## boron carbide (B4C) (space group Cm)
r2SCANh results
remark: of the electrons alone, at long wavelengths
RI: 2.56
optical anisotropy Δn: 0.0328
measured: B4C (R-3m): refractive index = 3.19 (at 18500 nm)

## BaCrO4 (space group Pnma)
hybrid DFT (HSE06) results
calculated bandgap: 4.55 eV
measured: band gap = 2.63 eV (powder, UV-visible diffuse reflectance)

## skutterudite iridium triantimonide
DFT (r2SCAN) results
sound velocity, longitudinal: 4.68 km s⁻¹
shear wave velocity: 2.75 km s⁻¹
Debye temperature θD: 308 K
measured: longitudinal speed of sound = 4675 m/s (skutterudite, 298 K, ultrasonic), transverse speed of sound = 2717 m/s (skutterudite, 298 K, ultrasonic), Debye temperature = 303 K (skutterudite)

## matlockite-type barium chloride fluoride
DFT (LDA) results
volume: 21.5 Å³/atom
measured: volume = 23.56 Å³/atom (diffraction)

## alpha-bismuth triborate (space group C2)
revPBE+D3 results
remark: of the electrons alone, at long wavelengths
RI: 1.90
optical anisotropy Δn: 0.195
measured: refractive index = 1.784 (single crystal, at 1064 nm, middle principal value, 298 K)

## Sn2ZnNa2S6 (space group Fdd2)
rev-vdW-DF2 results
volume: 25.4 Å³/atom
measured: volume = 25.28 Å³/atom (293 K, diffraction)

## rock salt lead selenide (space group Fm-3m)
SCAN results
remark: too near zero to be told from an imaginary frequency
TO phonon wavenumber at the Brillouin zone centre: 14.9 cm-1
measured: zone-centre TO phonon = 44 cm⁻¹ (300 K)

## Sn2Rh (space group I4/mcm)
OFR2 results
volume: 19.4 Å³/atom
measured: volume = 19.25 Å³/atom (diffraction)

## dwornikite (NiSO4·H2O)
PBE+U results
remark: in its own antiferromagnetic order
net spin moment: 0.00 Bohr magnetons per atom

## XA-type CoFe2Si
vdW-DF-cx results
volume: 10.7 Å³/atom

## rock-salt LiCl (space group Fm-3m)
r2SCAN+rVV10 results
rigidity modulus μ of the isotropic aggregate: 25.7 GPa
Young's modulus of a randomly oriented polycrystal: 62.6 GPa
isotropic Poisson's ratio: 0.217
C11: 66.8 GPa
C12: 22.0 GPa
C13: 22.0 GPa
measured: shear modulus = 20.04 GPa (rock salt, 300 K, Hill average of single-crystal constants, ultrasonic pulse), Young's modulus = 47.97 GPa (NaCl structure, polycrystal, 298 K, Voigt-Reuss-Hill average of single-crystal constants, from single-crystal elastic constants), Poisson's ratio = 0.244 (single crystal, 300 K), C11 = 49.4 GPa (single crystal, 300 K), C12 = 22.8 GPa (single crystal, 300 K)

## alpha-aluminium oxyhydroxide
r2SCAN+D3 results
C33: 268 GPa
C44: 101 GPa
C66: 135 GPa